- AlBNAs (R3m, No. 160), -0.75% isotropic strain within the (0001) plane: GGA-PBE (remark: without LO-TO splitting) highest-frequency Γ mode without LO–TO splitting 843 cm^-1
- SnO2 (I4/m, No. 87), uniaxial strain ∥ [001]: -1.6%: GGA-PBE average transverse strain 0.517 %
- NbTaLi2O6 (R3, No. 146): HSE06@PBE theoretical band gap 5.44 eV
- t-HfO2, +1% isotropic strain within the (001) plane: HSE06@PBE theoretical band gap 6.37 eV; vs observed: unstrained HfO2 (phase not stated): band gap = 5.68 eV (approximate value)
- Ga3N2As (P3m1, No. 156): GGA-PBEsol density of states N(E) averaged over approximately EF ± 0.2 eV 0.135 states/eV per atom
- Sr2TiSnO6 (Pmm2), on the lattice of Ba2TiSnO6: GGA-PBEsol mean NN distance 2.099 angstrom, mean bond length between the Sr site and its 12 nearest neighbours 2.876 angstrom
- Zr2PbBaO6 (P4/mmm, No. 123): PBE+U theoretical band gap 3.34 eV
- AlGa2P3 (P3m1, No. 156): HSEsol theoretical band gap 2.22 eV
- CuZnPCl, sheet: GGA-PBE (remark: doubtful) vacuum work function 5.12 eV
- HfSi5C4Ge2 (P3m1): r²SCAN density of states N(E) averaged over approximately EF ± 0.4 eV 0.224 states/eV per atom
- Cr3Mn3Ge2 (P-6m2): GGA-PBE density of states N(E) averaged over approximately EF ± 0.2 eV 0.801 states/eV per atom, spin polarization around the Fermi energy -2.68 %, largest local magnetic moment (spin contribution) 1.664 μ_B
- Cd2Zn3S4Se (R3m), -1.2% biaxial strain in the (0001) plane: GGA-PBEsol cell parameter a 3.885 angstrom, lattice constant c 49.60 angstrom, volumetric mass density 4.827 g/cc, mean NN distance 2.379 angstrom, smallest first-neighbour distance of sulfur 2.311 angstrom, longest S bond length in the first coordination shell 2.496 angstrom
- Au5Li3 (P3m1, No. 156): WC theoretical band gap 0.00 eV
- fcc Ca (Fm-3m), -3% uniaxial strain along [001], other dimensions held: GGA-PBEsol density of states N(E) averaged over approximately EF ± 0.2 eV 1.293 states/eV per atom
- delafossite InCuO2: GGA-PBEsol (remark: doubtful) reciprocal of the direction-averaged inverse hole effective mass 3.155 m₀
- ScTaInC (P63mc): LAK density of states N(E) averaged over approximately EF ± 0.2 eV 0.230 states/eV per atom
- fluorite-type SrF2, external pressure of 2 GPa: GGA-PBE lowest q = 0 optical phonon frequency ν_opt (minus sign if imaginary) 210.8 cm^-1, one-third of the trace of the high-frequency dielectric tensor 2.236; vs observed: SrF2 (fluorite, Fm-3m) at ambient pressure: electronic permittivity = 2.07 (80 K)
- InZr2Hf (Fm-3m, No. 225): r2SCAN+rVV10 density of states N(E) averaged over approximately EF ± 0.2 eV 1.454 states/eV per atom, average Fermi velocity 2.247 10⁵ m/s
- Sn6Fe6Lu (P6/mmm, No. 191): GGA-PBE cell parameter a 5.401 angstrom, lattice constant c 8.927 angstrom
- Heusler Ni2MnGe (Fm-3m, No. 225), external pressure of 10 GPa: GGA-PBEsol total magnetic moment per atom 0.91 μB/atom
- TaPtSe4 (C2/c), +1.5% uniaxial strain along [010], other dimensions held: PBE+D3(BJ) density of states N(E) averaged over approximately EF ± 0.4 eV 0.503 states/eV per atom, strain-induced change in total energy 1.803 meV atom⁻¹, uniaxial stress (tension positive) 1.971 GPa
- Y3Na3Se5S (Cm, No. 8), external pressure of 2 GPa: GGA-PBEsol (remark: without LO-TO splitting) highest-frequency Γ mode without LO–TO splitting 249 cm^-1
- ordered Si0.5Ge0.25Sn0.25 (P-4m2, No. 115), uniaxial strain ∥ [001]: -1%: HSE06@PBE theoretical band gap 0.72 eV
- YInSc3N5 (R3m, No. 160): SevenNet-0 (machine-learned potential) atomic volume 12.4 Å^3/atom
- GaInCu2O4 (P-3m1, No. 164): GGA-PBE (remark: doubtful) one-third of the trace of the high-frequency dielectric tensor 5.638
- HgZn3SeSTe2 (P3m1, No. 156): Stillinger-Weber (force field) K0 75 GPa
- Mn2PBr (Cm, No. 8): GGA-PBE smallest first-neighbour distance of phosphorus 2.327 angstrom, longest P bond length in the first coordination shell 2.473 angstrom
- WCs4SO6 (P3, No. 143): r²SCAN theoretical Eg^dir 2.876 eV
- sperrylite (PtAs2): GGA-PBEsol atomic volume 17.9 Å^3/atom; vs observed: volume = 17.71 Å³/atom (diffraction)
- high quartz (SiO2), +0.5% isotropic strain within the (0001) plane: PBE0@PBE theoretical band gap 8.20 eV; vs observed: unstrained SiO2 (hexagonal, P3121): band gap = 8.9 eV (direct)
- WMoO6 (Imma): LDA theoretical band gap 0.00 eV
- ordered PbSe0.5Te0.5 (Pm, No. 6), +3% isotropic strain within the (010) plane: r²SCAN (remark: doubtful) strain-induced change in total energy 10.10 meV atom⁻¹